First-principles data

sX-LDA predicts that NaKPdC2 (P3m1) (remark: without LO-TO splitting) has a maximum zone-center phonon frequency (no LO-TO splitting) of 1997 cm-1.
PBEsol+D3(BJ)+SOC predicts that SrLu<sub>2</sub>S<sub>2</sub>H<sub>4</sub> (No. 139) (remark: without LO-TO splitting) has a maximum zone-center phonon frequency (no LO-TO splitting) of 1123 cm-1.
r2SCAN predicts that Mg<sub>4</sub>ZnGa (No. 97) (remark: without LO-TO splitting) has a maximum zone-center phonon frequency (no LO-TO splitting) of 253 cm-1.
GFN1-xTB (tight binding) predicts that β1-Ni<sub>3</sub>Si (+2.25% shear strain between [110] and [001]) (remark: without LO-TO splitting) has a maximum zone-center phonon frequency (no LO-TO splitting) of 164 cm-1.
LDA predicts that SnBi<sub>4</sub>S<sub>7</sub> (No. 164) (remark: without LO-TO splitting) has a maximum zone-center phonon frequency (no LO-TO splitting) of 263 cm-1.
PET-MAD-S 1.6 (machine-learned potential) gives HfSiC<sub>2</sub> (No. 31) (remark: without LO-TO splitting) a maximum zone-center phonon frequency (no LO-TO splitting) of 897 cm-1.
MACE-MPA-0 (machine-learned potential) gives MnCo (No. 221) (+2.4% biaxial strain in the (110) plane) (remark: without LO-TO splitting) a maximum zone-center phonon frequency (no LO-TO splitting) of 217 cm-1.
PET-MAD-S 1.6 (machine-learned potential) gives ZrSnO<sub>4</sub> (No. 141) (remark: without LO-TO splitting) a maximum zone-center phonon frequency (no LO-TO splitting) of 855 cm-1.
r2SCAN gives Cd4HgSeTe4 (I-4) (-1.2% uniaxial strain along [110]) (remark: without LO-TO splitting) a maximum zone-center phonon frequency (no LO-TO splitting) of 172 cm-1.
PET-OMat-S (machine-learned potential) predicts that RbNaZn<sub>2</sub>P<sub>2</sub> (No. 164) (remark: without LO-TO splitting) has a maximum zone-center phonon frequency (no LO-TO splitting) of 311 cm-1.
HISS predicts that ZnIn3AsTe4 (P1) (remark: without LO-TO splitting) has a maximum zone-center phonon frequency (no LO-TO splitting) of 227 cm-1.
HSE06 gives MgScCu (No. 107) (remark: without LO-TO splitting) a maximum zone-center phonon frequency (no LO-TO splitting) of 244 cm-1.
MACE-MPA-0 (machine-learned potential) gives YAlPAs (No. 156) (remark: without LO-TO splitting) a maximum zone-center phonon frequency (no LO-TO splitting) of 394 cm-1.
r2SCAN gives MgSiO<sub>3</sub> (No. 12) (+0.8% biaxial strain in the (001) plane) (remark: without LO-TO splitting) a maximum zone-center phonon frequency (no LO-TO splitting) of 1043 cm-1. In experiments on unstrained MgSiO3 (R-3), the highest zone-centre phonon is 802 cm⁻¹ (powder, 293 K, Raman spectroscopy).
SOGGA gives Sc2SbTe (R-3m) (on the lattice of Sc2SbSe) (remark: without LO-TO splitting) a maximum zone-center phonon frequency (no LO-TO splitting) of 277 cm-1.
PET-OMat-S+D3(BJ) (machine-learned potential) gives Bi₄SOSe₂Cl₄ (Cm) (+3% uniaxial strain along [001]) (remark: doubtful: it relaxed to a cell whose proportions differ from the given one's by over 8%; without LO-TO splitting) a maximum zone-center phonon frequency (no LO-TO splitting) of 432 cm-1.